DFT results

| crystal | space group | case | experiment | method | result |
|---|---|---|---|---|---|
| Ti4CrN5 | R-3m | at 12 GPa | - | GGA-PBE | electronic density of states near the Fermi level (within about 0.2 eV) 0.416 states/eV per atom; spin polarization ratio near the Fermi energy -3.53 %; maximum local spin moment 2.139 μB |
| PbCaZrSnO₆ | F-43m, cubic | - | - | rSCAN | computed lowest direct band-gap energy E_dir 3.812 eV |
| Ga₂Al₂GeO₈ | C2/m, monoclinic | +2.4% uniaxial strain along [001] | - | MACE-MPA-0+D3(BJ) (machine-learned potential) | volume 10.8 Å³/atom |
| ZnGeN₂ | P2₁/c, monoclinic | +0.75% biaxial strain in the (001) plane | unstrained ZnGeN2 (Pna21): volume 11.40 Å³/atom (diffraction) | GGA-PBEsol | volume 12.1 Å³/atom |
| BaPbSn2O6 | P4/mmm | -2% uniaxial strain along [110] | - | SevenNet-l3i5 (machine-learned potential) | ΔE vs. the undeformed cell 3.894 meV/atom; axial stress under uniaxial loading (tensile positive) -4.356 GPa |
| t-ZrO₂ | - | - | - | PET-OMAD-S (machine-learned potential) | lowest zone-center optical phonon frequency (negative if imaginary) 120.4 cm^-1 |
| Ti₃SSe₅ | - | 2D sheet | - | LDA | WF 5.59 eV |
| Ca₂CrNbO₆ | P2₁/m, monoclinic | - | - | PBE+U | maximum local spin moment 2.880 μB |
| ordered Sn₀.₅Si₀.₅O₂ | Cmmm, orthorhombic | +3% biaxial strain in the (010) plane | - | GGA-PBE | volume 10.8 Å³/atom |
| ordered CsBaCl₂.₅Br₀.₅ | Cmmm, orthorhombic | - | - | PET-OMAD-S (machine-learned potential) | formation energy from the elements -2.26 eV atom⁻¹ |
| MnPtNi₆ | P4/mmm, tetragonal | - | - | optB88-vdW | volume 11.7 Å³/atom |
| Ni₄HCl | P2/m, monoclinic | - | - | PET-OMat-S (machine-learned potential) | modulus of rigidity (Hill average) 30.17 GPa; Young's modulus (Voigt–Reuss–Hill average) 81.62 GPa |